KAlRu2O6 [Imm2], +1% biaxial strain in the (001) plane; DFT (LDA); volume: 10 Å³ per atom
AsCl₃ [R3̄, no. 148], external pressure of 1 GPa; HSE06@PBE; calculated smallest direct gap: 4.619 eV
Nb₃V₂CN₄ [R3̄m, no. 166]; DFT (LDA); density: 7.744 g/cm³; mean distance to the nearest neighbour: 2.115 Å; lattice constant a: 2.990 Å; lattice constant c: 37.27 Å; mean distance from the Nb site to its 6 nearest neighbours: 2.162 Å
Ba₃Al₂Sn₂ [Immm, no. 71], under biaxial strain of +2.4% in the (001) plane, other dimensions fixed; DFT-PBEsol; density of states within about 0.2 eV of the Fermi level: 0.381 states/eV per atom; energy relative to the unstrained cell: 9.465 meV/atom; mean in-plane stress, positive in tension: 1.811 GPa
Sn₄S₃Se₅ [Cm, no. 8], (100) biaxial strain, ε = -2%; HSEsol; calculated smallest direct gap: 1.230 eV
CuGaTe₂ [P4/mmm, no. 123]; DFT-r2SCAN; volume: 23 Å³ per atom
Ba₂TiFeO₆ [P4/mmm, no. 123], at the lattice parameters of Sr₂TiFeO₆; WC; density of states within about 0.2 eV of the Fermi level: 0.166 states/eV per atom; spin polarisation near the Fermi level: -47.76 %; largest spin moment on one atom: 2.641 μB
In2PAs [Pmm2]; DFT-HSE06; calculated smallest direct gap: 0.944 eV
SnSi₅ [I4̄m2, no. 119]; DFT-PBEsol; volume: 22 Å³ per atom
orthorhombic KCNS; DFT-r2SCAN; lattice constant a: 6.693 Å; lattice constant b: 6.657 Å; lattice constant c: 7.500 Å; density: 1.932 g/cm³; mean distance to the nearest neighbour: 1.737 Å [lab value: a = 6.66, b = 6.635, c = 7.58 Å (diffraction, on the paper's own axes), density 1.89 g/cm³ (orthorhombic)]
Ga₄Al₃As₇ [R3m, no. 160], R3m chemical order, 14% hetero-pairs; PET-MAD-S 1.6+D3(BJ) (machine-learned potential); shear modulus (Hill average): 40.54 GPa; Young's modulus (Hill average): 101.5 GPa
Ni₃Cu₃Sn₂ [R3̄m, no. 166], external pressure of 5 GPa; DFT-r2SCAN; density of states within about 0.2 eV of the Fermi level: 0.422 states/eV per atom
LuYTa2O8 [C2]; RPBE (remark: doubtful: it includes the strain energy of another functional's geometry); energy of formation: -3.2 eV per atom
Ga₃AlSbPAs₂ [Pm, no. 6], (001) biaxial strain, ε = -1.5%; PBE0@PBE; calculated smallest direct gap: 1.846 eV
CsInSe₃ [P2₁/c, no. 14]; DFT-PBE (remark: doubtful: it includes the strain energy of another functional's geometry); energy of formation: -0.7 eV per atom
HfZr₃C₂N₂ [Cm, no. 8], (001) biaxial strain, ε = -4.5%; rSCAN (remark: doubtful: the k-mesh, or the interpolation on it, may be too coarse); density of states within about 0.2 eV of the Fermi level: 0.234 states/eV per atom
Cd₂SSe [P4̄m2, no. 115]; revPBE+D3(BJ); volume: 27 Å³ per atom
InGaPAs [P3m1], -1.6% biaxial strain in the (0001) plane; GFN1-xTB (tight binding); volume: 24 Å³ per atom
ZnAl₂S₄ [Fd3̄m, no. 227]; HSE06@PBE; calculated smallest direct gap: 3.436 eV
BiSbSe2Te, sheet; DFT-PBEsol; lattice constant a: 4.130 Å; lattice constant b: 7.164 Å; mean distance to the nearest neighbour: 2.862 Å; height between the outermost atoms: 7.215 Å
NaI [Fm3̄m, no. 225], -1.5% axial strain in the [111] direction; DFT-PBEsol; lattice constant a: 6.387 Å; density: 3.822 g/cm³; mean distance to the nearest neighbour: 3.193 Å; shortest distance from I to its first shell of neighbours: 3.193 Å; longest distance from I to its first shell of neighbours: 3.193 Å; mean transverse strain: 0.500 % [lab value: NaI (Fm-3m): density 3.67 g/cm³ (undoped); unstrained NaI (rock-salt (B1), Fm-3m): a = 6.46 Å (298 K)]
ScY2Al2N5 [R3m]; SevenNet-l3i5 (machine-learned potential); shear modulus (Hill average): 42.01 GPa; Young's modulus (Hill average): 114.7 GPa; elastic constant C11: 215.7 GPa; elastic constant C12: 95.04 GPa; elastic constant C13: 93.52 GPa; elastic constant C33: 285.4 GPa
MoSSe [P6₃mc, no. 186]; DFT-PBEsol; calculated band gap: 0.6 eV [lab value: MoSSe (P3m1): optical gap 1.68 eV (film, 1 layer, photoluminescence)]
InAlP₂ [P4̄m2, no. 115], -1% axial strain in the [110] direction; DFT-HSE06; calculated smallest direct gap: 2.324 eV [lab value: Al0.5In0.5P (alloy, F-43m): smallest direct gap 2.69 eV (film, 5 K)]